Calculated properties

crystal	space group	system	functional	volume [Å³ per atom]	experiment
chalcostibite CuS₂Sb	Pnma	uniaxially strained by +1% along [001]	r2SCAN+rVV10	20.6	unstrained CuS2Sb (Pnma): volume = 20.70 Å³/atom (diffraction)
Al₄SrY	F4̄3m	-0.5% (110) biaxial strain	LDA	20.3	-
FS₃SbSe₂	P1	-	HSE06+D3(BJ)	23.8	-
Ba₂Br₆KTl	R3	-	rev-vdW-DF2	42.8	-
Cd₂NaP₂Rb	P4mm	-	r2SCAN+D4	25.7	-
HgP₄Sn₂Zn	I4̄	-	GGA-PBEsol	23.6	-
BrHSnTe	R3m	-	HSE06+D3(BJ)	21.7	-
B2 VRu	Pm-3m	-	r²SCAN	13.4	volume = 13.37 Å³/atom (diffraction)
V₄WZr	F4̄3m	-	OFR2	15.0	-
WPd3	I4/mmm	at 5 GPa	SG4	14.3	-
Cu₃GaLa₂O₆	C2/m	-	MACE-MPA-0+D3(BJ) (machine-learned potential)	15.4	-
AuCa₂CuP₂	P6̄m2	-	HSE06	19.8	-